r2SCAN meta-GGA run on CaIrGaSn (Cmc21, no. 36), at 2 GPa finished: average volume per atom = 20.1 Å^3/atom
DFT (PBEsol) run on FePtGa2 (P4/mmm, no. 123) finished: average volume per atom = 13.2 Å^3/atom
PET-OMat-S (machine-learned potential) run on ordered Ba0.5Sr0.5RuO3 (Imm2, no. 44), -0.75% uniaxial strain along [001] finished: average volume per atom = 12.9 Å^3/atom
PET-OMAD-S+D3(BJ) (machine-learned potential) run on LaInS3 (Cmc21) finished: average volume per atom = 26.1 Å^3/atom
DFT (PBEsol) run on Ni8CuAu3 (P-6m2, no. 187) finished: average volume per atom = 12.4 Å^3/atom
DFT (PBEsol) run on Mg3Zn3S4Te2 (P3m1, no. 156) finished: average volume per atom = 23.8 Å^3/atom
MACE-MPA-0+D3(BJ) (machine-learned potential) run on hcp Kr (P63/mmc) finished: average volume per atom = 50.4 Å^3/atom
r2SCAN meta-GGA run on RuCu3Al4 (P4/mmm, no. 123) finished: average volume per atom = 13.0 Å^3/atom
DFT (PBEsol) run on Ta2CN (I41/amd, no. 141) finished: average volume per atom = 10.8 Å^3/atom
LAK run on Ti3MoAl2 (P4/mmm, no. 123) finished: average volume per atom = 16.6 Å^3/atom
MACE-MPA-0 (machine-learned potential) run on Li2HAsS4 (P1, no. 1) finished: average volume per atom = 20.8 Å^3/atom
SOGGA run on Sc6AsN5 (P31m, no. 157), +0.5% biaxial strain in the (0001) plane finished: average volume per atom = 15.4 Å^3/atom
r2SCAN meta-GGA run on Cu2CdGeTe4 (I-42m, no. 121) finished: average volume per atom = 28.7 Å^3/atom
r2SCAN+rVV10 run on SiSbTe3 (Cm, no. 8) finished: average volume per atom = 29.3 Å^3/atom
r2SCAN meta-GGA run on CaVMnP2 (I-4m2) (remark: doubtful) finished: average volume per atom = 17.7 Å^3/atom
r2SCAN meta-GGA run on Pt3PdNi4 (Pmm2, no. 25) (remark: doubtful) finished: average volume per atom = 13.1 Å^3/atom
r2SCAN+rVV10 run on Cd2ZnC10N4O8H14Cl4 (P-1, no. 2) finished: average volume per atom = 11.8 Å^3/atom
r2SCAN+D3(BJ) run on HRhS2 (Pmn21, no. 31) finished: average volume per atom = 15.6 Å^3/atom
DFT (PBEsol) run on NbP (Pnma) finished: average volume per atom = 14.8 Å^3/atom
BEEF-vdW run on Pd3Co2 (Cmmm, no. 65) finished: average volume per atom = 14.1 Å^3/atom
DFT (PBEsol) run on Ba2PtNiS6 (Fm-3m, no. 225), at 3 GPa finished: average volume per atom = 19.8 Å^3/atom
HSE06 hybrid DFT run on ordered MgSn0.75Ge0.25As2 (P1, no. 1), +2% uniaxial strain along [001] finished: average volume per atom = 27.1 Å^3/atom
HSE06 hybrid DFT run on V2AlN (P63/mmc, no. 194) finished: average volume per atom = 11.3 Å^3/atom
DFT (PBEsol) run on MoRu8 (I4/mmm) finished: average volume per atom = 13.6 Å^3/atom
r2SCAN+rVV10 run on Ge2Bi2S2Te3 (R3m, no. 160), -0.8% biaxial strain in the (0001) plane finished: average volume per atom = 28.1 Å^3/atom
DFT (PBEsol) run on rhombohedral zinc germanate, -1% uniaxial strain along [0001] finished: average volume per atom = 13.2 Å^3/atom; vs experiment: unstrained Zn2GeO4 (R-3): volume = 13.41 Å³/atom (diffraction)
DFT (PBEsol) run on ThMn2Si2 (I4/mmm, no. 139), spins parallel finished: average volume per atom = 16.0 Å^3/atom; vs experiment: ThMn2Si2 (I4/mmm): volume = 16.97 Å³/atom (diffraction)
SevenNet-0 (machine-learned potential) run on CaLi4P2 (R-3m, no. 166) finished: average volume per atom = 16.7 Å^3/atom
LAK run on K2Au (P6/mmm, no. 191) finished: average volume per atom = 35.0 Å^3/atom
HSE12s run on TiRhPtCu (Pmmm, no. 47), at 6 GPa finished: average volume per atom = 13.3 Å^3/atom
Tersoff (force field) run on ordered Si0.125Ge0.875 (P-4m2, no. 115), at 1.5 GPa finished: average volume per atom = 21.9 Å^3/atom
rVV10 run on ordered SnTe0.25S1.75 (P3m1, no. 156) finished: average volume per atom = 25.0 Å^3/atom